Simulation summary

PET-OMAD-S (machine-learned potential) predicts that MgWSe4 (P2/c) has a bulk modulus B of 55 GPa.
SCAN+rVV10 predicts that Si substituting for Ge in orthorhombic Ag2 Cd1 Ge1 S4 (Pmn2$_{1}$) (1-in-4 replacement) (remark: doubtful: it includes the strain energy of another functional's geometry) has a substitution energy of -1.13 eV.
HSEsol gives a neutral Mg antisite on the Al site in tetragonal Al1 Mg4 Pt5 (P4/mmm) (40-atom host supercell) a near-Fermi-level density of states (DOS, window half-width ≈ 0.4 eV) of 0.199 states/eV per atom.
HSE predicts that a neutral Pd antisite on the Zn site (14-fold site) in tetragonal Ga1 Pd4 Sn1 Zn2 (P4/mmm) (32-atom supercell, referenced to the pure elements) (remark: doubtful: it includes the strain energy of another functional's geometry) has a ΔE$_{f}$ of -0.49 eV.
MS1 predicts that As substituting for Bi in rhombohedral Bi2 Sb2 Te3 (R-3m) (1-in-8 replacement) (remark: doubtful: it includes the strain energy of another functional's geometry) has a substitution energy of 0.11 eV.
HSE06+D3 gives rhombohedral arsenic tritelluride a unit-cell edge length a of 4.020 angstrom, a ρ of 6.460 g/cc and a mean nearest-neighbor separation of 2.834 angstrom. When it is measured, a = 4.047, c = 29.492 Å (300 K, powder diffraction). When As2Te3 (monoclinic, C2/m) is measured, the density is 6.25 g/cm³.
r²SCAN+SOC predicts that the rhombohedral In1 Se2 Y1(11-20) surface (R3m) (8.1-Å-thick slab) has a CBM depth below vacuum of 2.94 eV.
LDA predicts that the (10-10) surface of MoNi5 (P-62m) (3.8 Å film) has a near-Fermi-level density of states (DOS, window half-width ≈ 0.2 eV) of 1.722 states/eV per atom.
r²SCAN gives tetragonal Co2 Fe2 Ga2 Ir1 Ni1 (P-4m2) a near-Fermi-level density of states (DOS, window half-width ≈ 0.4 eV) of 0.444 states/eV per atom, a spin polarisation of the electronic states near the Fermi level of -34.74 % and a largest on-site spin moment of 3.017 μB.
HSE predicts that Ge substituting for P (next to 3 B and 1 Ga) in trigonal B2 Ga1 P2 Sb1 (P3m1) (1-in-8 replacement) (remark: doubtful: it includes the strain energy of another functional's geometry) has a substitution energy of 0.50 eV.
HSE gives trigonal Al1 Ge1 La1 Pb1 (P3m1) a calculated band gap of 0.00 eV.
WC predicts that monoclinic Cu1 P4 (P2$_{1}$/c) has a near-Fermi-level density of states (DOS, window half-width ≈ 0.2 eV) of 0.344 states/eV per atom.
HSE gives Ga2Te5 (I4/m) a mean atomic volume of 32.4 Å^3/atom.
HSE gives a neutral Sb antisite on the Sn site in tetragonal Au2 Ba1 Sb1 Sn1 (I-4m2) (25-atom host supercell) a near-Fermi-level density of states (DOS, window half-width ≈ 0.4 eV) of 0.348 states/eV per atom.
r²SCAN+rVV10 gives Pt substituting for Ag in chalcopyrite silver aluminium sulfide (1-in-8 replacement) a net spin magnetisation per cell of 1 μB and a largest on-site spin moment of 0.521 μB.
LDA predicts that the monoclinic C1 Ge4 Sn1(010) surface (Cm) (5.7-Å-thick slab) (remark: doubtful: it includes the strain energy of another functional's geometry) has a surface formation energy of 1.04 J m-2.
GAM predicts that neutral H in an interstitial position in monoclinic Cd1 O7 Zn6 (C2) (28-atom supercell, referenced to the pure elements) (remark: doubtful: it includes the strain energy of another functional's geometry) has a ΔE$_{f}$ of 1.20 eV.
BEEF-vdW predicts that a (110) film of Mg8La (about 14 Å thick ({100} on the underlying cubic axes)) has a calculated band gap of 0.00 eV.
r²SCAN+rVV10 gives the tetragonal Co1 Cr1 V4(110) surface (P4/mmm) (6.1-Å-thick slab) (remark: doubtful) an E$_{vac}$ − E$_{F}$ of 4.78 eV.
HSE12 gives the monoclinic Al1 Ga2 Li3 O6(010) surface (Cm) (13.8-Å-thick slab) (remark: doubtful: it includes the strain energy of another functional's geometry) a surface formation energy of 0.78 J m-2.
AM05 gives Cd substituting for Pd (next to 7 Au, 3 Cu and 2 Pd) in monoclinic Au2 Cu1 Pd2 (C2/m) (doped with 8.33% cadmium) (remark: doubtful: the average over energy may be far from the value at the Fermi level itself, and can even change the other way) a near-Fermi-level density of states (DOS, window half-width ≈ 0.4 eV) of 0.447 states/eV per atom.
r²SCAN predicts that Br substituting for I (site 1 of 2) in Y7RuI12 (R-3) (1 in 24) has a near-Fermi-level density of states (DOS, window half-width ≈ 0.4 eV) of 0.365 states/eV per atom, a spin polarisation of the electronic states near the Fermi level of -26.60 % and a largest on-site spin moment of 0.185 μB.
r²SCANh gives trigonal Cd1 S2 Se4 Zn5 (P3m1) a calculated width of the largest electronic gap close to E$_{F}$ of 2.378 eV and a calculated HOMO-LUMO energy gap ΔE$_{HL}$ of 2.378 eV.
r²SCAN predicts that a neutral Pd interstitial in tetragonal La1 Pd12 Y3 (P4/mmm) (32-atom supercell, referenced to the pure elements) has a ΔE$_{f}$ of 1.48 eV.